B2Al5P7 (R3m); DFT-HSE06; volume: 17.9 Å³ per atom
Co2Ag3Al2 (C2/m); MACE-MPA-0 (machine-learned potential); volume: 14.7 Å³ per atom
Pt6Cu2Zn (Fmmm); DFT-HSE06; volume: 14.3 Å³ per atom
KFe2S2 (I4/mmm); r²SCAN+rVV10; volume: 16.6 Å³ per atom
Pb3SnS2Se2 (Pmm2), +1.5% uniaxial strain along [100]; DFT-PBEsol; volume: 26.7 Å³ per atom
K2NaLaF6 (I4/m), biaxial ε_∥ = -0.75%, (001) plane; DFT-HSE06; volume: 18.0 Å³ per atom
Cs4RbAuO2Se (P4/mmm); AM05; volume: 35.8 Å³ per atom
α-Al4SiC4, +1% [0001] uniaxial strain; DFT-HSE06; volume: 11.2 Å³ per atom [experimental value: unstrained Al4SiC4 (P63mc): volume = 11.20 Å³/atom (298 K, diffraction)]
W2CoNi4Cu (P4/mmm); SevenNet-0 (machine-learned potential); volume: 12.1 Å³ per atom
anti-K2NiF4-type Ca4Bi2O, biaxial ε_∥ = +3%, (100) plane; DFT-r2SCAN; volume: 27.8 Å³ per atom
La3TaS7 (Cmcm), biaxial ε_∥ = +1%, (001) plane; DFT-PBEsol; volume: 23.2 Å³ per atom
Tl2ZnF4 (I4/mmm); DFT-r2SCAN; volume: 16.7 Å³ per atom
spinel Ni2GeO4; MACE-MPA-0 (machine-learned potential); volume: 10.4 Å³ per atom
ordered Zr0.25Ti0.75V2N (I4mm); DFT-PBEsol; volume: 11.8 Å³ per atom
Ag4Zn2TiGeS8 (C2); DFT-r2SCAN; volume: 21.6 Å³ per atom
Mg2AuInS4 (I-42m), +1% biaxial strain in the (001) plane; DFT-PBEsol; volume: 23.1 Å³ per atom
AlB2-type TaB2 (P6/mmm), +2.4% [11-20] uniaxial strain; DFT-PBEsol; volume: 9.2 Å³ per atom [experimental value: unstrained TaB2 (P6/mmm): volume = 8.90 Å³/atom (diffraction)]
MgY2SnO6 (P-6m2); DFT-PBEsol; volume: 13.3 Å³ per atom
SmB5C (P4mm), biaxial ε_∥ = +0.5%, (001) plane; DFT-PBEsol; volume: 9.6 Å³ per atom
C14H24Sn2 (C2/m); DFT (LDA); volume: 9.9 Å³ per atom
ZnIn2 (Fm-3m); DFT-PBEsol; volume: 22.9 Å³ per atom
ordered Hg0.75Zn0.25Te (R3m); DFT-HSE06; volume: 33.7 Å³ per atom
Ba3SrRh2O9 (P-3m1); PET-OMat-S (machine-learned potential); volume: 16.1 Å³ per atom
Nb2TiMo (P4/mmm); DFT-r2SCAN; volume: 17.1 Å³ per atom